Calculations on Hf<sub>4</sub>Sn<sub>12</sub>PS<sub>31</sub> in R3m with HSE06 yield a calculated widest gap near the Fermi level of 1.119 eV, a calculated gap between filled and empty levels of 1.119 eV and a largest spin moment on one atom of 0.312 μB. Calculations on InGaSe<sub>2</sub> in P-6m2 with r2SCAN+rVV10 yield a calculated widest gap near the Fermi level of 0.883 eV and a calculated gap between filled and empty levels of 0.883 eV. Calculations on a Cl atom occupying an O lattice site (Cl<sub>O</sub>) (4-fold site) in monoclinic zirconia (1/16 substitution) with PBE yield a calculated widest gap near the Fermi level of 3.406 eV and a calculated gap between filled and empty levels of 0.136 eV. Measurements on undoped ZrO2 (P21/c) find a band gap of 5.5 eV. Calculations on an In atom occupying a Ge lattice site (In<sub>Ge</sub>) in cubic magnesium germanide (1/16 substitution) with r2SCAN+D3(BJ) yield a calculated widest gap near the Fermi level of 0.269 eV and a calculated gap between filled and empty levels of 0.000 eV. Measurements on undoped Mg2Ge (antifluorite, Fm-3m) find a band gap of 0.54 eV (298 K, indirect). Calculations on a neutral vacancy on the Y sublattice (V<sub>Y</sub>) in yttrium niobate (YNbO<sub>4</sub>) in P2/c (24-site supercell) with HSE03 yield a calculated widest gap near the Fermi level of 1.955 eV, a calculated gap between filled and empty levels of 0.989 eV, a net spin moment of the cell of 3 μB and a largest spin moment on one atom of 0.481 μB. Experimentally, undoped YNbO4 (C2/c) has a band gap of 4.4 eV (transmittance). With PBE, we obtain for a neutral vacancy on the Si sublattice (V<sub>Si</sub>) (site 1 of 4) in TiSi<sub>4</sub>C<sub>5</sub> in R3m (40-site supercell) a calculated widest gap near the Fermi level of 0.748 eV and a calculated gap between filled and empty levels of 0.748 eV. With HSE06@PBE, we obtain for zinc silicate phase II a calculated widest gap near the Fermi level of 4.477 eV and a calculated gap between filled and empty levels of 4.477 eV. Experimentally, Zn2SiO4 (willemite, R-3) has a band gap of 5.4 eV. With PBE, we obtain for magnesium metasilicate (MgSiO<sub>3</sub>) in C2/m a calculated widest gap near the Fermi level of 4.374 eV and a calculated gap between filled and empty levels of 4.374 eV. In experiments on MgSiO3 (enstatite, Pbca), the band gap is 8.8 eV (300 K, normal-incidence specular reflectance).